First-principles data

LaMnF5 (C2/c), Fe substituting for Mn, 1 in 4
functional: DFT (PBEsol)
remark: not the ground state
net magnetic moment of the simulation cell (spin only): 19 μB
maximum site-projected spin moment: 4.284 μB

intermetallic RuCoCu, thin (10-10)-oriented layer, approx. thickness 9 Å, Pd instead of the outermost Cu
functional: HISS
magnetic moment per atom: 1.17 Bohr magnetons per atom

ZnSrOTe(11-20) surface (P6_3mc, No. 186), 4.2 Å thin film
functional: N12
theoretical Eg: 2.67 eV

TaHfS2Se2 (C2/m, No. 12), atomically thin sheet, layer count 4
functional: HISS
remark: doubtful
work function: 5.09 eV

Sn2HgBi2 (P-1), (100) surface, 8.8 Å film
functional: DFT (PBEsol)
work function: 4.30 eV

PtSeTe (P3m1, No. 156), neutral Se monovacancy (V_{Se}) (site 4 of 4), periodic cell with 36 atoms
functional: rVV10
electronic DOS in a window of about ±0.4 eV centered on the Fermi energy: 0.417 states/eV per atom

KH3Cu2P2O8F2 (C2/m, No. 12), neutral native F interstitial (F_{i}), periodic cell with 36 atoms
functional: DFT (r2SCAN)
largest atomic shift in the host crystal: 0.789 Å

titanium telluride (Ti2Te3) (R-3, No. 148), neutral Ti monovacancy (V_{Ti}) (6-fold site), periodic cell with 30 atoms
functional: MS0
electronic DOS in a window of about ±0.4 eV centered on the Fermi energy: 0.565 states/eV per atom

Hf2Sn (I4/mcm), (101) surface, 12.9 Å film
functional: DFT (LDA)
electronic DOS in a window of about ±0.2 eV centered on the Fermi energy: 0.599 states/eV per atom

La2SSe2 (Cmcm, No. 63)
functional: SevenNet-l3i5+D3(BJ) (machine-learned potential)
formation energy: -2.15 eV/atom

Bi2Ba2O2Te3 (C2/m, No. 12), neutral Te monovacancy (V_{Te}) (6-fold site), relative to the pure elements, supercell of 27 atoms
functional: DFT (LDA)
remark: doubtful: it includes the strain energy of another functional's geometry
ΔEf: 2.02 eV

GaAlPAs (Pmm2)
functional: AM05
theoretical widest band gap in the vicinity of the Fermi level: 1.216 eV
theoretical energy separation between the highest filled and lowest empty states: 1.216 eV

TiRb2BrCl5 (I4mm, No. 107)
functional: DFT (r2SCAN)
elastic Debye temperature θD: 174.8 K

RuRhPtAl3 (Amm2), (010) surface, 6.2 Å film
functional: mBEEF
remark: doubtful: it includes the strain energy of another functional's geometry
surface energy: 2.26 J/m²

scandium bismuth sulfide (ScBi3S6) (P2_1/m, No. 11)
functional: DFT (PBEsol)
direction-averaged hole mass mh (harmonic mean): 1.121 mₑ
shear modulus (VRH average): 14.59 GPa
Hill-averaged Young's modulus: 39.69 GPa
νH: 0.361
speed of sound (longitudinal, polycrystalline): 3.317 km s⁻¹

gamma-GaSe (R3m)
functional: HSE06+D3(BJ)
theoretical widest band gap in the vicinity of the Fermi level: 1.859 eV
theoretical energy separation between the highest filled and lowest empty states: 1.859 eV
measured: band gap 2.0 eV

intermetallic Y5CuGa4 (P4/mmm, No. 123)
functional: PET-OMAD-S (machine-learned potential)
mean atomic volume: 21.6 Å³/atom

V4C3Si (P6_3/mmc, No. 194)
functional: hybrid DFT (HSE06)
formation energy: -0.62 eV/atom

hafnium copper germanide (HfCuGe2) (P4/nmm, No. 129)
functional: DFT (r2SCAN)
electronic DOS in a window of about ±0.4 eV centered on the Fermi energy: 0.350 states/eV per atom

hafnium gallium tin nitride (Hf4GaSnN2) (P-6m2, No. 187), neutral antisite Ga on the Hf sublattice (Ga_{Hf}) (site 1 of 2), periodic cell with 32 atoms
functional: DFT (r2SCAN)
electronic DOS in a window of about ±0.4 eV centered on the Fermi energy: 0.353 states/eV per atom

VPd4Cu3 (Pmma), neutral V-on-Pd antisite (site 1 of 2), 32-atom cell
functional: DFT (r2SCAN)
mean outward displacement of first-shell atoms from the defect site: -0.010 Å
largest atomic shift in the host crystal: 0.065 Å

Hf2N2O(010) surface (P2_1/m, No. 11), 5.1 Å thin film
functional: DFT (LDA)
conduction band minimum below the vacuum level: 3.15 eV

CuAl2-type Cr2B(101) surface, 9.8 Å thin film
functional: hybrid DFT (HSE06)
remark: doubtful: it includes the strain energy of another functional's geometry
surface energy: 3.74 J/m²

intermetallic Au3Ag4(001) surface (C2/m, No. 12), 12.5 Å thin film
functional: EAM (force field)
surface energy: 0.85 J/m²